First-principles data

Calculations on Al4As3Sb (R3m, #160) (pressurized to 2 GPa) with GFN1-xTB (tight binding) (remark: without LO-TO splitting) yield a highest Γ-point phonon frequency of 425 cm^-1. Calculations on ZrN (F-43m) with DFT-PBE (remark: without LO-TO splitting) yield a highest Γ-point phonon frequency of 469 cm^-1. Calculations on In4Te2SeS (I-4m2, #119) with PET-MAD-S 1.6 (machine-learned potential) (remark: without LO-TO splitting) yield a highest Γ-point phonon frequency of 168 cm^-1. With PET-OMat-S (machine-learned potential), we obtain for Cu2Al3 (P-3m1, #164) (remark: without LO-TO splitting) a highest Γ-point phonon frequency of 344 cm^-1. Calculations on ScInO3 (R32, #155) with DFT-PBEsol (remark: without LO-TO splitting) yield a highest Γ-point phonon frequency of 612 cm^-1. Calculations on CdHgSTe (P3m1, #156) (+0.8% (0001) biaxial strain) with DFT-r2SCAN (remark: without LO-TO splitting) yield a highest Γ-point phonon frequency of 253 cm^-1. With PET-OMat-S (machine-learned potential), we obtain for CdHgSSe (P3m1, #156) (uniaxial [11-20] strain of -0.75%) (remark: without LO-TO splitting) a highest Γ-point phonon frequency of 232 cm^-1. Calculations on Li3Hf2Ir3B (R3m, #160) with PET-OMat-S (machine-learned potential) (remark: without LO-TO splitting) yield a highest Γ-point phonon frequency of 650 cm^-1. With SevenNet-l3i5 (machine-learned potential), we obtain for Ir2GeSi (Pmn2_1, #31) (remark: without LO-TO splitting) a highest Γ-point phonon frequency of 389 cm^-1. Calculations on Hg3S2Se (P3m1) with Stillinger-Weber (force field) (remark: without LO-TO splitting) yield a highest Γ-point phonon frequency of 344 cm^-1. Calculations on GeSi5 (P3m1, #156) (pressurized to 4 GPa) with GFN1-xTB (tight binding) (remark: without LO-TO splitting) yield a highest Γ-point phonon frequency of 481 cm^-1. Calculations on ZrSSe (P3m1) (-2.4% uniaxial strain along [11-20]) with GFN1-xTB (tight binding) (remark: doubtful: it relaxed to a cell whose proportions differ from the given one's by over 8%; without LO-TO splitting) yield a highest Γ-point phonon frequency of 255 cm^-1. Calculations on CoCu (P6_3/mmc, #194) with MACE-MPA-0 (machine-learned potential) (remark: without LO-TO splitting) yield a highest Γ-point phonon frequency of 248 cm^-1. With PET-OMAD-S (machine-learned potential), we obtain for Sn5SeTe4 (I4/mmm, #139) (remark: without LO-TO splitting) a highest Γ-point phonon frequency of 121 cm^-1. With DFT (LDA), we obtain for HfSSe (P3m1) (+1.5% biaxial strain in the (0001) plane, other dimensions held) (remark: without LO-TO splitting) a highest Γ-point phonon frequency of 295 cm^-1. With rVV10, we obtain for GaAsP2S6 (R3, #146) (in the unit cell of GaAsP2Se6) (remark: without LO-TO splitting) a highest Γ-point phonon frequency of 507 cm^-1. With GFN1-xTB (tight binding), we obtain for LiAg3Cl4 (P-43m) (remark: without LO-TO splitting) a highest Γ-point phonon frequency of 345 cm^-1. Calculations on KPbIClBr (Pmmm) with DFT (LDA) (remark: without LO-TO splitting) yield a highest Γ-point phonon frequency of 169 cm^-1. Calculations on Ti4S5Se3 (P3m1) with GFN1-xTB (tight binding) (remark: doubtful: it relaxed to a cell whose proportions differ from the given one's by over 8%; without LO-TO splitting) yield a highest Γ-point phonon frequency of 344 cm^-1. When LiCoO2 (R-3m) is measured, the highest zone-centre phonon is 595 cm⁻¹ (rhombohedral layered, Raman spectroscopy). With optB88-vdW, we obtain for layered LiCoO2 (R-3m, #166) (remark: without LO-TO splitting) a highest Γ-point phonon frequency of 575 cm^-1. With SevenNet-l3i5 (machine-learned potential), we obtain for AgLaTiO4 (I4mm, #107) (remark: without LO-TO splitting) a highest Γ-point phonon frequency of 671 cm^-1. With PET-OMat-S (machine-learned potential), we obtain for HfVSi2 (Pmn2_1, #31) (remark: without LO-TO splitting) a highest Γ-point phonon frequency of 436 cm^-1. With PET-OMat-S (machine-learned potential), we obtain for InGaAsSb (R3m, #160) (pressurized to 2 GPa) (remark: without LO-TO splitting) a highest Γ-point phonon frequency of 241 cm^-1. With DFT-r2SCAN, we obtain for ScInN2 (R-3m, #166) (+3% (11-20) biaxial strain) (remark: without LO-TO splitting) a highest Γ-point phonon frequency of 567 cm^-1.